Crystal	Symmetry	Case	Functional	Computed smallest direct gap [eV]	measured
MgO2Zn	R-3m, no. 166	applied [0001]–[11-20] shear of +1.8%	DFT (PBEsol)	2.905	MgO2Zn (alloy, P63mc): band gap 4.5 eV (film)
AsB4P2Sb	Pmm2, no. 25	P = 5 GPa	GFN1-xTB (tight binding)	1.099	-
Hg2In3Na3Te8	P-4, no. 81	-	DD-r2SCANH	1.542	-
MgIn2SeS3	P1	-	DFT (PBEsol)	1.646	-
RbZnSb	P63/mmc	on the lattice of KZnSb	TASK	1.480	-
hexagonal lanthanum sesquioxide	-	-	DD-RSH-CAM	6.633	La2O3 (C-form, Ia-3): optical gap 5.6 eV (film, onset of strong absorption, UV absorption edge)
CdO6Pt3	Cmmm, no. 65	-	MN15	3.166	-
BaCd2O2S2Sr	P3m1, no. 156	-	LC-ωPBE	8.021	-
Cd2MgTe4Zn	Cm, no. 8	+1.5% (010) biaxial strain	GW (G0W0@r2SCAN)	2.074	-
monoclinic indium(II) selenide	C2/m, no. 12	-	DFT-LDA	1.079	InSe (rhombohedral, R3m): smallest direct gap 1.35 eV
Cd4MgO5	I4/m, no. 87	-	HSE06 hybrid DFT	2.615	-
AlCu2InS4	I-42m, no. 121	keeping the Cu2GaAlS4 lattice	evGW@r2SCAN	1.915	-